hcp tantalum (space group P63/mmc, hexagonal)
functional: DFT (PBE)
V/N: 18.6 A^3/atom
experiment: Ta (P-421m): volume = 18.41 Å³/atom (diffraction)

dhcp gold
functional: EAM (force field)
V/N: 17.0 A^3/atom
experiment: Au (Fm-3m): volume = 16.88 Å³/atom (293 K, diffraction)

Ruddlesden-Popper barium orthostannate (space group I4/mmm, tetragonal), ε_biax = -1.5% in the (001) plane
functional: PET-OMat-S (machine-learned potential)
V/N: 16.8 A^3/atom
experiment: unstrained Ba2SnO4 (I4/mmm): volume = 16.17 Å³/atom (diffraction)

tetragonal Zr2SrBaO6 (space group P4/mmm, tetragonal)
functional: DFT (PBEsol)
Voigt–Reuss–Hill shear modulus: 95.21 GPa
Young's modulus E in the Hill approximation: 239.2 GPa
second-order elastic constant C11: 331.2 GPa
second-order elastic constant C12: 80.68 GPa
second-order elastic constant C13: 78.68 GPa

orthorhombic Zr3HfO8 (space group Amm2, orthorhombic), ε_biax = -1% in the (001) plane
functional: DFT (PBE)
theoretical minimum direct energy gap: 4.270 eV

trigonal MoVSe2 (space group P-3m1, trigonal)
functional: MACE-MPA-0 (machine-learned potential)
bulk elastic modulus: 80 GPa

trigonal SnSi5C4Ge2 (space group P3m1, trigonal)
functional: SevenNet-0 (machine-learned potential)
Voigt–Reuss–Hill shear modulus: 48.53 GPa
Young's modulus E in the Hill approximation: 128.0 GPa
second-order elastic constant C11: 180.7 GPa
second-order elastic constant C12: 78.77 GPa
second-order elastic constant C13: 84.22 GPa
second-order elastic constant C33: 210.2 GPa

4H-germanium, ε_biax = +1% in the (0001) plane
functional: GFN1-xTB (tight binding)
strain energy per atom: 2.096 meV atom⁻¹
half-trace of the in-plane stress tensor (compression negative): 1.333 GPa

alpha-cristobalite silica, -1% uniaxial deformation along [110]
functional: PBE+D4
theoretical bandgap: 5.44 eV
experiment: unstrained SiO2 (phase not stated): band gap = 9.0 eV (indirect)

rhombohedral Hf3Si3N8 (space group R3, rhombohedral), +0.75% uniaxial deformation along [0001]
functional: DFT (PBE)
theoretical bandgap: 2.75 eV

monoclinic SbBr3 (antimony tribromide) (space group C2/m, monoclinic)
functional: PBE+D3(BJ)
minimum first-shell distance around Sb: 2.821 angstrom
longest Sb bond length in the first coordination shell: 2.832 angstrom

Cd3Mg3SSe5 (space group P3m1)
functional: DFT (PBEsol)
remark: doubtful: it includes the strain energy of another functional's geometry
enthalpy of formation: -0.89 eV atom⁻¹

ZnNiPCl (space group I-4m2)
functional: DFT (PBE)
unit-cell edge length a: 4.629 angstrom
c lattice constant: 12.74 angstrom
density ρ: 4.635 g/cc
mean nearest-neighbour (NN) spacing: 2.358 angstrom
minimum first-shell distance around Zn: 2.338 angstrom
longest Zn bond length in the first coordination shell: 2.734 angstrom

ZrPtSi2 (space group Pmn21), +2.4% biaxial strain in the (010) plane
functional: PET-OMat-S (machine-learned potential)
strain energy per atom: 13.36 meV atom⁻¹
half-trace of the in-plane stress tensor (compression negative): 5.339 GPa

tetragonal NbTiBa2O6 (space group P4/mmm, tetragonal)
functional: r2SCAN meta-GGA
average DOS within approximately ±0.2 eV of the Fermi level: 0.218 states/eV per atom

trigonal ZrHfSe4 (space group P-3m1, trigonal)
functional: PBE+D3(BJ)
V/N: 24.3 A^3/atom

trigonal Pt2Pd3Ge2V3 (space group P3m1, trigonal)
functional: MS2
magnetic moment: 0.67 μB/atom

monoclinic RuHfSr2O6 (space group C2/m, monoclinic)
functional: DFT (PBEsol)
average DOS within approximately ±0.2 eV of the Fermi level: 0.268 states/eV per atom
spin polarization near EF: -92.72 %
largest local spin magnetic moment μ_spin: 1.381 μ_B

TiZr2TaSi4 (space group Pmm2), +1.6% uniaxial strain along [010]
functional: PET-OMAD-S (machine-learned potential)
V/N: 16.3 A^3/atom

monoclinic SnGe3Se4 (space group Pm, monoclinic), +0.75% uniaxial deformation along [010]
functional: GW (G0W0@PBE)
theoretical bandgap: 0.85 eV

orthorhombic Al3LuLa2S9 (space group Cmmm, orthorhombic), under 6 GPa pressure
functional: r2SCAN meta-GGA
V/N: 18.9 A^3/atom

monoclinic NiCoGeSi (space group P21, monoclinic), ε_biax = +1% in the (001) plane
functional: DFT (PBE)
average DOS within approximately ±0.2 eV of the Fermi level: 0.492 states/eV per atom
strain energy per atom: 1.653 meV atom⁻¹
half-trace of the in-plane stress tensor (compression negative): 2.193 GPa

HfZr (space group Pm-3m)
functional: DFT (PBEsol)
remark: without LO-TO splitting
highest phonon wavenumber at q = 0 (without LO–TO splitting): 160 cm⁻¹

monoclinic Ir2Sr3O7 (space group C2/m, monoclinic)
functional: DFT (PBEsol)
V/N: 13.2 A^3/atom

hexagonal NbTaC2 (space group P-6m2, hexagonal)
functional: DFT (PBE)
density ρ: 11.01 g/cc
mean nearest-neighbour (NN) spacing: 2.240 angstrom
unit-cell edge length a: 3.111 angstrom
c lattice constant: 5.358 angstrom
mean C-site bond distance (CN = 6): 2.241 angstrom

trigonal Co2Ru (space group P-3m1, trigonal), at the lattice parameters of FeCo2
functional: DFT (PBE)
theoretical bandgap: 0.00 eV

hcp silver (space group P63/mmc, hexagonal), ε_biax = -3.6% in the (0001) plane
functional: PET-OMAD-S (machine-learned potential)
strain energy per atom: 35.51 meV atom⁻¹
half-trace of the in-plane stress tensor (compression negative): -10.26 GPa

monoclinic SbReVO6 (space group P21, monoclinic)
functional: PBE+U
enthalpy of formation: -2.02 eV atom⁻¹

AuHO2, 2D sheet, uniaxial strain of +1.5% parallel to the shortest primitive vector, no Poisson relaxation
functional: PBE0@PBE
remark: doubtful
E_vac − E_VBM: 7.99 eV

Mg2GeSiO6 (space group R3), R3 order with 75% unlike pairs
functional: DFT (PBE)
unit-cell edge length a: 4.977 angstrom
c lattice constant: 13.20 angstrom
density ρ: 4.315 g/cc
mean nearest-neighbour (NN) spacing: 1.869 angstrom

GaInSSe, 2D sheet, +0.5% in-plane biaxial strain
functional: GLLB-SC
hole effective mass (harmonic mean over directions): 2.912 m_0

tetragonal AlInCu2Se4 (space group I-4, tetragonal), +3% uniaxial deformation along [100]
functional: DFT (PBEsol)
remark: doubtful: the gap is so narrow that the bands may be inverted
average electron effective mass: 0.04 m_0